Calculated properties

We ran r²SCAN on FeNi2 (Cmcm, No. 63) and found that its net magnetic moment μ is 1.47 μB/atom. In experiments on FeNi2 (alloy, Fm-3m), the saturation moment per atom is 1.444 μB (2 K, SQUID).
When TiPtNiZn (100) (I-4m2, No. 119) (7.6 Å thick layer) is calculated with rMS-RPBEl, the average DOS within approximately ±0.2 eV of the Fermi level is 0.746 states/eV per atom.
We ran GGA-PBEsol on Ba4Mg5Y (110) (P4/mmm, No. 123) (8.7 Å thick layer) and found that its γ_surf is 0.55 J/m^2.
When TiAl4 (I4/m, No. 87) is calculated with LDA (VWN), the average DOS within approximately ±0.4 eV of the Fermi level is 0.637 states/eV per atom.
When a slab cut parallel to the (100) plane of Fe5Pt5Pd2 (around 12 Å in thickness, indices relative to the ordered structure's axes) is calculated with GGA-PBEsol, the net magnetic moment μ is 1.44 μB/atom.
We ran HSE12s on a Hg_Ag center (site 1 of 3) in CsAg3F6 (P1, No. 1) (on 1 of 9 sublattice sites) (remark: doubtful) and found that its calculated largest eigenvalue gap in the neighborhood of the Fermi level is 2.782 eV.
We ran optB88-vdW on an In_Ge center (site 4 of 4) in Sn5Ge7 (P2, No. 3) (on 1 of 14 sublattice sites) (remark: doubtful: it includes the strain energy of another functional's geometry) and found that its energy of substitution is 0.34 eV.
We ran GGA-PBEsol on Ca5Cu2In (Fmmm, No. 69) and found that its cell length a is 11.04 Å, its b is 11.06 Å and its lattice constant c is 14.50 Å.